monoclinic ordered In$_{0.625}$Ga$_{0.375}$Bi [C2/m] by SevenNet-l3i5 (machine-learned potential) => average volume per atom 29.9 Å³ per atom
cubic ordered PbHf$_{0.5}$Zr$_{0.5}$O$_3$ [Fm$\bar{3}$m] by DFT (LDA) => average volume per atom 13.8 Å³ per atom
Ru4FeAl3 [P4/mmm] by DFT-PBEsol => average volume per atom 13.0 Å³ per atom
cubic rhodium (Rh) [Fm$\bar{3}$m], +1.2% uniaxial strain along [111] by GFN1-xTB (tight binding) => average volume per atom 14.3 Å³ per atom; vs expt.: unstrained Rh (Fm-3m): volume 13.75 Å³/atom (diffraction)
monoclinic GeSb$_2$SeTe$_3$ [Pm], -1% biaxial strain in the (001) plane by rev-vdW-DF2 => average volume per atom 29.7 Å³ per atom
monoclinic PbCdMg$_2$SeTe$_3$ [Pm] by MACE-MPA-0 (machine-learned potential) => average volume per atom 36.1 Å³ per atom
tetragonal In$_3$KAs$_2$Se$_2$ [P$\bar{4}$m2] by SG4 => average volume per atom 31.6 Å³ per atom
monoclinic FePO [P2$_1$/c] by DFT (r2SCAN) => average volume per atom 10.9 Å³ per atom
cubic potassium sodium uranium iodide K$_2$NaUI$_6$ [Fm$\bar{3}$m] by DFT-PBEsol => average volume per atom 45.3 Å³ per atom
hexagonal yttrium indium nitride Y$_3$InN$_2$ [P6$_3$/mmc], at 4 GPa by DFT (r2SCAN) => average volume per atom 18.3 Å³ per atom
rhombohedral strontium tin iodide Sr$_2$SnI$_6$ [R$\bar{3}$m], at 3 GPa by rev-vdW-DF2 => average volume per atom 37.8 Å³ per atom
trigonal iridium cobalt palladium silicide Ir$_2$CoPdSi$_2$ [P3m1], -2% biaxial strain in the (0001) plane by PET-OMat-S (machine-learned potential) => average volume per atom 13.2 Å³ per atom
Ge3Si3N8 [R3], -3% uniaxial strain along [0001] by PET-MAD-S 1.6 (machine-learned potential) => average volume per atom 10.2 Å³ per atom
triclinic SnHgCu$_2$Se$_2$Te$_2$ [P1], P1 order with 50% unlike pairs by DFT (r2SCAN) => average volume per atom 27.6 Å³ per atom
MnP [Pnma] by DFT-PBEsol => average volume per atom 11.5 Å³ per atom; vs expt.: volume 12.34 Å³/atom (diffraction)
orthorhombic iron tin tantalum oxide FeSn$_2$TaO$_8$ [Immm] by DFT-PBEsol (remark: not the ground state) => average volume per atom 11.7 Å³ per atom